Formula & Symmetry & System & Theory & Remark & Result & expt. \\
\hline
WSSe & R3m & sheet, 4L & PBE+D3(BJ) & - & cleavage energy 0.7 J/m2 & - \\
CsGeBr$_{2}$Cl & Cm & - & r2SCAN & - & hole mass (harmonic mean over directions) 0.192 m_e; energy of mixing from CsGeCl3 and CsGeBr3 in the R3m structure 1.366 meV/atom & - \\
ordered Si$_{0.5}$Ge$_{0.125}$Sn$_{0.375}$ & R3m & substitutional Al on the Si site (site 3 of 4), 6.25% Al doping & MS2 & - & density of states within about 0.4 eV of the Fermi level 0.102 states/eV per atom & - \\
ordered Hf$_{0.5}$Ti$_{0.5}$N (110) & P4/mmm & film 4.3 angstroms in thickness & LDA & - & surface energy 1.8 J/m2 & - \\
trirutile MgTa$_{2}$O$_{6}$ (001) & - & film 18.4 angstroms in thickness & PBE & - & ionization energy 7.2 eV & - \\
Sb$_{2}$SeTe$_{2}$ & - & neutral Te on the Se site in a sheet, 35 atoms per supercell, pure elements as reference & WC & doubtful: it includes the strain energy of another functional's geometry & defect formation energy 0.3 eV & - \\
ZrAs & Fm$\bar{3}$m & neutral interstitial Zr, 32-atom cell, Zr-rich growth conditions & SevenNet-0 (machine-learned potential) & - & defect formation energy 3.8 eV & - \\
CdSnPAs & R3m & - & PBEsol & - & volume 27 Å³/atom & - \\
TiMoNH (11$\bar{2}$0) & R3m & film 7.4 angstroms in thickness & PBE & - & surface energy 2.3 J/m2 & - \\
ordered In$_{0.5}$Al$_{0.5}$Sb (11$\bar{2}$0) & R3m & film 6.8 angstroms in thickness & PBEsol & - & electron affinity 4.7 eV & - \\
Ru$_{3}$CoNi$_{2}$Al$_{6}$ & P$\bar{3}$m1 & neutral Ru vacancy (site 2 of 2), 36-atom simulation cell & PBEsol & - & mean outward shift of the defect site's first shell of neighbours -0.084 Å; largest shift of a host atom 0.136 Å & - \\
La$_{2}$Pd$_{3}$IrGe$_{4}$ & P4mm & substitutional Zn on the Ge site (next to 2 Ir and 2 Pd), 25% Zn doping & SCAN & - & density of states within about 0.4 eV of the Fermi level 0.582 states/eV per atom & - \\
monoclinic TaTe$_{2}$ (010) & C2/m & film 5.4 angstroms in thickness & PBE & doubtful & density of states within about 0.4 eV of the Fermi level 0.500 states/eV per atom & - \\
Cr & Im-3m & (001) surface, 7.0 Å film & PBEsol & doubtful & work function 3.8 eV & Cr (bcc, Im-3m): work function = 4.6 eV \\
NaGeTaO$_{5}$ & C2/c & - & PBE0 & - & calculated band gap 5.8 eV & - \\
Cd$_{2}$AsI & P3m1 & sheet, 2L & HSE06 & doubtful & ionization energy 4.2 eV & - \\
CoPdNi & - & (11-20) film, t ≈ 8 Å, outermost Pd atoms replaced with In & PBEsol & - & work function 4.3 eV & - \\
ordered SnPtS$_{3.5}$Se$_{0.5}$ & Cm & sheet, 2L & HSE06@PBE & doubtful & ionization energy 6.9 eV & - \\
α-TiNBr & Pmmn & - & vdW-DF-C09 & - & calculated smallest direct gap 0.550 eV & - \\
TiNbCN (110) & P4/mmm & film 8.7 angstroms in thickness & PBE & - & work function 3.1 eV & - \\
1T-Li$_{2}$MnO$_{2}$ (0001) & - & film 20.9 angstroms in thickness & PBEsol & - & surface energy 0.5 J/m2 & - \\
Mo3ReS8 & No. 8 & freestanding sheet, 2-layer-thick film & PBE+D3(BJ) & - & cleavage energy 0.6 J/m2 & - \\
rutile-type IrO$_{2}$ & - & - & RPBE & - & density of states within about 0.4 eV of the Fermi level 0.471 states/eV per atom & - \\
BiSb$_{3}$Se$_{2}$Te$_{4}$ & Cm & - & PBE+D3(BJ) & - & volume 30 Å³/atom & - \\
GaAl$_{2}$BN$_{4}$ & Fmm2 & neutral B on the Ga site, 32 atoms per supercell, pure elements as reference & PBE+D3 & doubtful: it includes the strain energy of another functional's geometry & defect formation energy -0.3 eV & - \\
Ta$_{4}$NbWCN$_{5}$ & Pm & - & PBEsol & - & density of states within about 0.4 eV of the Fermi level 0.143 states/eV per atom; energy of mixing from Ta4Nb2CN5 and Ta4W2CN5 in the Pm structure -37.30 meV/atom & - \\
cubic spinel ZnGa$_{2}$O$_{4}$ & - & - & WC & - & calculated widest gap near the Fermi level 2.553 eV; calculated gap between filled and empty levels 2.553 eV & - \\
orthorhombic GeS & Pnma & sheet, 3 layers & vdW-DF-cx & - & ionization energy 5.0 eV & GeS (orthorhombic (GeS-type, Pnma)): ionisation energy = 5.7 eV (photoemission) \\
CuPt-ordered InAs$_{0.5}$Sb$_{0.5}$ (11$\bar{2}$0) & - & film 6.8 angstroms in thickness & HSE06 & - & calculated smallest direct gap 1.098 eV & InAs0.5Sb0.5 (alloy, zinc blende, F-43m): band gap = 0.11 eV (film, 5 K, magneto-infrared transmission) \\
tetragonal zircon BiVO$_{4}$ (110) & - & film 5.2 angstroms in thickness & PET-OMat-S (machine-learned potential) & - & surface energy 0.4 J/m2 & - \\
WMoSe2Te2 & P-6m2 & Bi substituting for Mo, 1 in 4 & rev-vdW-DF2 & - & lattice constant a 3.537 Å; lattice constant c 13.27 Å; mean distance from the doped site to its 6 nearest neighbours 2.803 Å; change in volume per atom 4.905 % & - \\
hexagonal Na$_{3}$Bi (0001) & P6$_{3}$/mmc & film 19.3 angstroms in thickness & PBE & - & electron affinity 2.8 eV & - \\